Computed values

Calculations on CuGeSiP3 in Cm (Cm ordering, 57% unlike pairs) with DFT (r2SCAN) yield a volume of 18.5 Å³ per atom.
With optPBE-vdW, we obtain for manganese disulphide (MnS2) in P6_3mc ((0001) plane strained biaxially by -3.6%) a calculated band gap of 0.00 eV. As measured, unstrained MnS2 (Pa-3) has a band gap of 2.0 eV (approximate value quoted from Zhou et al.).
Calculations on Rh2NiAl4 in R-3m ((0001) plane strained biaxially by -4.5%) with DFT (r2SCAN) yield a lattice constant a of 3.955 Å, a lattice constant c of 20.93 Å, a density of 6.543 g/cm³, a mean distance to the nearest neighbour of 2.444 Å, a shortest distance from Al to its first shell of neighbours of 2.399 Å and a longest distance from Al to its first shell of neighbours of 2.941 Å.
Calculations on Fe4IrPdSi2 in P-4m2 with DFT-PBEsol yield a net moment of 1.19 μB per atom.
Calculations on Cu4Ag3In3Sn2 in R3m with PET-OMat-S (machine-learned potential) yield a shear modulus (Hill average) of 13.49 GPa, a Young's modulus (Hill average) of 37.84 GPa, an elastic constant C11 of 96.22 GPa, an elastic constant C12 of 51.93 GPa, an elastic constant C13 of 50.97 GPa and an elastic constant C33 of 85.63 GPa.
With PBEsol+D3(BJ), we obtain for CaSeO3 in P21/c (+1.5% biaxial strain in the (010) plane) a calculated smallest direct gap of 4.416 eV.
With DFT-PBEsol, we obtain for Al2GeS in I-42d (at p = 4 GPa) a calculated smallest direct gap of 1.371 eV.
Calculations on Pt2PdSe6 in P-31m (P-31m ordering, 67% unlike pairs) with optB88-vdW yield a density of states within about 0.4 eV of the Fermi level of 0.297 states/eV per atom.
With PET-OMat-S (machine-learned potential), we obtain for HfZrVSe6 in P3m1 a lowest optical phonon at the zone centre (negative if imaginary) of 35.89 cm⁻¹.
With PBEsol+DMFT, we obtain for MnGeO3 in Cmcm (remark: not the ground state) a largest lasting moment of a d shell in the paramagnet of 4.852 μB and a largest instantaneous moment of a d shell of 4.867 μB.
Calculations on ordered Mg0.25Zn0.75S0.5Te0.25Se0.25 in Pm with HSEsol yield a calculated smallest direct gap of 1.998 eV.
With DFT (r2SCAN), we obtain for Tl2NbBr2I4 in I4/mmm (at the lattice parameters of Cs2NbBr2I4) a mean distance to the nearest neighbour of 2.997 Å and a mean distance from the Tl site to its 12 nearest neighbours of 4.053 Å.